formula & space group & system & method & V/N [Å^3/atom] & observed \\
\hline
AgHg2InSe4 & I-42m & -1% biaxial strain in the (001) plane & HISS & 28 & - \\
Y2Ag & I4/mcm & - & vdW-DF3-opt1 & 26 & - \\
HfPdAgAl & F4̄3m, #216 & - & DFT (LDA) & 16 & - \\
LiBO2 & I-42d & - & DFT-r2SCAN & 7 & LiBO2 (P21/c): volume = 9.26 Å³/atom (diffraction) \\